First-principles data

| Compound | Space group | Functional | Result | measured |
|---|---|---|---|---|
| Th3Si4H2 | P-62m | r²SCAN | crystallographic density D_x 7.59 g/cc; cohesive energy per atom 5.26 eV per atom; density of states at the Fermi level 0.041 per eV per atom | - |
| Li₂RhAs | F4̄3m | PBE | crystallographic density D_x 6.00 g/cc; ΔE vs. competing phases 83 meV per atom; cohesive energy per atom 3.52 eV per atom; density of states at the Fermi level 0.51 per eV per atom | - |
| LiSbTe₂ | R3̄m | r²SCAN | net magnetization 0.00 μ_B/atom | - |
| NiAs-type AlAs | - | PBEsol | ξ_0 (clean limit) 1675 nm; electron–phonon coupling constant times mean square phonon energy 196 meV²; clean-limit London penetration depth 59 nm; Allen–Dynes logarithmic average frequency 16.6 meV | - |
| SrCaO₂ | P6₃/mmc | r²SCAN | theoretical E_gap 3.83 eV | - |
| KGa₃Sn | I4mm | r²SCAN | crystallographic density D_x 5.06 g/cc; cohesive energy per atom 2.72 eV per atom; density of states at the Fermi level 0.211 per eV per atom | - |
| LiGaS₂ | I4̄2d | r²SCAN | ε_elec from r2SCAN 4.59 | - |
| HoZrN₂ | R3̄m | derived from VASP (r2SCAN) and from harmonic phonons (PBEsol) | volumetric heat capacity at 298 K (PBEsol, harmonic approximation) 2.57 MJ/(m³·K) | - |
| WO₃ | P6mm | r2SCAN+D4 | cell volume per atom 15.1 Å^3/atom | WO3 (P21/c): volume 13.24 Å³/atom (diffraction) |
| PbHgO3 | R-3c | r²SCAN | G 50 GPa; tensile modulus 134 GPa | - |
| BaNdO(BO₃) | P6̄m2 | r²SCAN | ε(0) 28.4 | - |
| Mg₂Rh | I4/mmm | r²SCAN | heat of formation -0.43 eV per atom | - |